Calculations on BeS (P-3m1, no. 164) with PBEsol+D3(BJ) (remark: without LO-TO splitting) yield a highest-frequency Γ mode without LO–TO splitting of 611 1/cm. With PET-OMat-S (machine-learned potential), we obtain for CsMg$_{2}$Cl$_{5}$ (C2, no. 5) an atomic volume of 35.0 Å^3/atom. In experiments on unstrained Bi2Te2Se (R-3m), the highest zone-centre phonon is 154.7 cm⁻¹ (4 K, Raman scattering). Calculations on tetradymite-type Bi2Te2Se (R-3m) (+3% uniaxial strain along [1-100]) with GFN1-xTB (tight binding) (remark: without LO-TO splitting) yield a highest-frequency Γ mode without LO–TO splitting of 175 1/cm. With rigid-ion Morse (force field), we obtain for K2NiF4-type Ca$_{2}$SiO$_{4}$ (I4/mmm, no. 139) (-1% biaxial strain parallel to (100)) a strain energy E$_{s}$ of 1.633 meV atom⁻¹ and a mean in-plane normal stress in the tension-positive convention of -2.402 GPa. Experimentally, BaZrO3 (Pm-3m) has a volume of 14.73 Å³/atom (diffraction). With LDA, we obtain for BaZrO3 (R-3c) an atomic volume of 14.3 Å^3/atom. Experiment gives unstrained SnS (Pnma) a volume of 24.19 Å³/atom (diffraction). With LAK, we obtain for herzenbergite (SnS) (+2% biaxial strain parallel to (100)) an atomic volume of 29.5 Å^3/atom. With TM, we obtain for Y$_{3}$AsTe$_{2}$ (P-3m1, no. 164) (+0.75% biaxial strain parallel to (0001)) an atomic volume of 27.2 Å^3/atom. With r²SCAN, we obtain for Pd$_{2}$Co$_{5}$NiGe$_{4}$ (Fmm2, no. 42) (remark: doubtful; without LO-TO splitting) a highest-frequency Γ mode without LO–TO splitting of 328 1/cm. With PET-MAD-S 1.6 (machine-learned potential), we obtain for In$_{4}$AlAs$_{5}$ (Imm2, no. 44) a Debye temperature Θ$_{D}$ from the average sound velocity of 253.8 K. Calculations on CsCl-type NiMn (+1.6% [110] uniaxial strain) with HSEsol (remark: without LO-TO splitting) yield a highest-frequency Γ mode without LO–TO splitting of 270 1/cm. With GAM, we obtain for In$_{6}$P$_{3}$SbAs$_{2}$ (C2/m, no. 12) (remark: doubtful: the cell and its end members may not have kept one structure) an In$_{2}$PSb–In$_{2}$PAs mixing energy (C2/m endmembers as reference) of 7.156 meV atom⁻¹. Experiment gives VFeCoSi (alloy, Fm-3m) a saturation moment per atom of 0.525 μB (film, 10 K, saturation magnetisation). Calculations on VFeCoSi (F-43m) (on the lattice of VFeCoGa) with GGA-PBEsol yield a magnetic moment per atom of 0.48 μB/atom. With r²SCAN+SOC, we obtain for TaVNi$_{6}$ (Cmmm, no. 65) (+2% [100] uniaxial strain) a density of states within about 0.2 eV of the Fermi energy of 0.526 states/eV per atom. With HSE, we obtain for Pb$_{5}$SeTe$_{4}$ (C2/m, no. 12) (+3% biaxial strain parallel to (010)) an atomic volume of 34.8 Å^3/atom. Calculations on CaLu$_{2}$O$_{4}$ (Cmcm, no. 63) with PET-OMAD-S (machine-learned potential) (remark: without LO-TO splitting) yield a highest-frequency Γ mode without LO–TO splitting of 514 1/cm. With r²SCAN, we obtain for W$_{2}$RuNi (Pmm2, no. 25) (uniaxial [001] strain of +2%, laterally clamped) a theoretical band gap of 0.00 eV.